Q: What does rVV10 give for monoclinic ordered PbGeSeTe0.5S0.5 (Pm, monoclinic)?
A: The computed smallest direct gap is 0.495 eV.

Q: What does DFT (PBEsol) give for tetragonal Ba3O9SnTi2 (P4/mmm, tetragonal) (at 4 GPa)?
A: The electron effective mass is 0.63 m_e.

Task: estimate the RPBE result for cubic Mg7V (Fm-3m, cubic) (remark: not the ground state).
Answer: computed band gap 0.0 eV

Task: estimate the SevenNet-0 (machine-learned potential) result for trigonal ordered CuIn0.5Al0.5O2 (P-3m1, trigonal).
Answer: bulk modulus 139 GPa

Q: What does GW (G0W0 from PBE) give for Ga2S2Se (Imm2)?
A: The computed band gap is 1.6 eV.

Task: estimate the PET-OMat-S (machine-learned potential) result for Mn3Fe3Ni4 (P4/mmm) (+2.4% uniaxial strain along [110]).
Answer: volume 11 Å³/atom

Experimentally, unstrained BaO3Zr (perovskite type, Pm-3m) has a density of 6.232 g/cm³ (X-ray cell volume).
Task: estimate the DFT (PBEsol) result for cubic BaO3Zr (-2.4% uniaxial strain along [110]).
Answer: density 6.311 g/cm³, mean distance to the nearest neighbour 2.247 Å, shortest distance from Zr to its first shell of neighbours 2.080 Å, longest distance from Zr to its first shell of neighbours 2.104 Å and mean transverse strain 0.652 %

Task: estimate the HSE06@PBE result for triclinic ordered ZnSn0.25Ge0.25Si0.5N2 (P1, triclinic) (-3% biaxial strain in the (001) plane).
Answer: computed band gap 3.6 eV

Task: estimate the PET-OMat-S+D3(BJ) (machine-learned potential) result for hexagonal ordered W0.5Mo0.5STe (P-6m2, hexagonal) (+4.5% biaxial strain in the (0001) plane, other dimensions held).
Answer: energy relative to the unstrained cell 52.74 meV/atom and mean in-plane stress, positive in tension 8.296 GPa

Task: estimate the DFT-LDA result for monoclinic CoGeNiSi (P2_1, monoclinic) (+1.2% uniaxial strain along [100]).
Answer: density of states within about 0.2 eV of the Fermi level 0.484 states/eV per atom

Q: What does rigid-ion Morse (force field) give for orthorhombic O4SiTi (Cmmm, orthorhombic) (-1.5% biaxial strain in the (001) plane) (remark: without LO-TO splitting)?
A: The highest zone-center phonon is 981 cm-1.

Task: estimate the PBE+D3(BJ) result for rhombohedral BiSb3Se3Te3 (R3m, rhombohedral) (+1.6% uniaxial strain along [100]).
Answer: lattice constant a 4.224 Å, lattice constant c 57.72 Å, density 6.735 g/cm³, mean distance to the nearest neighbour 2.949 Å, shortest distance from Se to its first shell of neighbours 2.819 Å and longest distance from Se to its first shell of neighbours 3.081 Å

Q: What does LDA (VWN) give for B2 MnZn (Pm-3m, cubic)?
A: The magnetic moment is 0.0 μB/atom.

In experiments on GaTe0.5Se0.5 (alloy, monoclinic, C2/m), the band gap is 1.8 eV (nanostructure, photoluminescence).
Q: What does PBE0@PBE give for Ga2TeSe (P63mc) (+3% biaxial strain in the (0001) plane, other dimensions held) (remark: doubtful: the step to a band edge, which was taken from another method's bands, may not hold here)?
A: The computed band gap is 0.7 eV.

Task: estimate the DFT (PBEsol) result for tetragonal IrMnPb2Y2 (P-4m2, tetragonal) (on the lattice of Y2MnCoPb2).
Answer: mean distance to the nearest neighbour 2.861 Å and mean distance from the Ir site to its 12 nearest neighbours 2.962 Å

Task: estimate the DFT (PBE) result for rhombohedral Au2CdCl6Mn (R3, rhombohedral).
Answer: electron effective mass 0.41 m_e

Q: What does DFT (PBEsol) give for orthorhombic Si4TaTi2V (Pmmm, orthorhombic) (-1.2% uniaxial strain along [100])?
A: The lattice constant a is 3.441 Å, the lattice constant b is 4.328 Å, the lattice constant c is 7.538 Å, the density is 6.508 g/cm³, the mean distance to the nearest neighbour is 2.532 Å and the shortest distance from Ta to its first shell of neighbours is 2.610 Å.

Task: estimate the GW (G0W0 from LDA) result for ZrPtSi (F-43m).
Answer: computed smallest direct gap 2.494 eV

Task: estimate the DFT-LDA result for trigonal S3Se3Sn2Ta (P3m1, trigonal) (at 1 GPa).
Answer: volume 21 Å³/atom

Q: What does LAK give for tetragonal BiFeO6Sr2 (P4/mmm, tetragonal)?
A: The magnetic moment is 0.5 μB/atom.

Task: estimate the r2SCAN meta-GGA result for rhombohedral BN6Sc5 (R32, rhombohedral).
Answer: electron effective mass 1.05 m_e

Q: What does DFT (PBEsol) give for cubic Ca2O6PSb (Fm-3m, cubic) (at 8 GPa)?
A: The computed band gap is 2.0 eV.

Task: estimate the DFT (PBEsol) result for orthorhombic NbRu3TaTi (Pmm2, orthorhombic).
Answer: volume 15 Å³/atom

Q: What does DFT (PBEsol) give for tetragonal H4Na2Pt (I4/mmm, tetragonal) (+3% biaxial strain in the (100) plane, other dimensions held)?
A: The mean distance to the nearest neighbour is 1.901 Å, the shortest distance from Pt to its first shell of neighbours is 1.651 Å and the longest distance from Pt to its first shell of neighbours is 1.651 Å.

Q: What does DFT (PBEsol) give for NiSb (P63/mmc) (started as wurtzite)?
A: The density of states within about 0.2 eV of the Fermi level is 0.700 states/eV per atom and the energy relative to the P63/mmc structure is 374.9 meV/atom.

Q: What does DFT (PBE) give for monoclinic ordered Mg0.375Zn0.625S0.5Se0.5 (Pm, monoclinic) (+1.5% uniaxial strain along [010])?
A: The computed smallest direct gap is 1.945 eV.

Task: estimate the BLYP result for orthorhombic ordered PbZr0.5Ti0.5O3 (Pmm2, orthorhombic) (remark: doubtful: it relaxed to a cell whose proportions differ from the given one's by over 8%).
Answer: transverse speed of sound in a polycrystal 1.972 km/s and elastic Debye temperature 262.5 K

Q: What does DFT-LDA give for tetragonal CdO2Sn (P4/nmm, tetragonal) (at 1 GPa)?
A: The hole mass (harmonic mean over directions) is 0.773 m_e.

Task: estimate the DFT (PBEsol) result for layered LiNiO2 (R-3m, rhombohedral) (-1.6% biaxial strain in the (0001) plane).
Answer: volume 8 Å³/atom

Task: estimate the DFT (PBE) result for rhombohedral PbS2Zn (R-3m, rhombohedral).
Answer: density 6.520 g/cm³, mean distance to the nearest neighbour 2.703 Å, lattice constant a 3.896 Å, lattice constant c 19.57 Å and mean distance from the Pb site to its 6 nearest neighbours 2.959 Å

Task: estimate the PET-MAD-S 1.6 (machine-learned potential) result for tetragonal Be2Ge2Li (P4/nmm, tetragonal).
Answer: elastic constant C44 29.70 GPa

Task: estimate the DFT (PBE) result for ZrHf3O8 (Pmm2).
Answer: density 4.970 g/cm³, mean distance to the nearest neighbour 1.992 Å, lattice constant a 4.012 Å, lattice constant b 6.473 Å, lattice constant c 9.711 Å and mean distance from the Hf site to its 5 nearest neighbours 2.033 Å